Computed values

Formula & Symmetry & Case & Functional & Mean atomic volume [Å³ per atom] & observed \\
\hline
MoN & P63/mmc & +0.8% biaxial strain in the (0001) plane & GGA-PBEsol & 9.9 & unstrained MoN (P63mc): volume 10.01 Å³/atom (diffraction) \\
rock-salt AlN & - & - & DFT-LDA & 8.1 & AlN (P63mc): volume 10.43 Å³/atom (diffraction) \\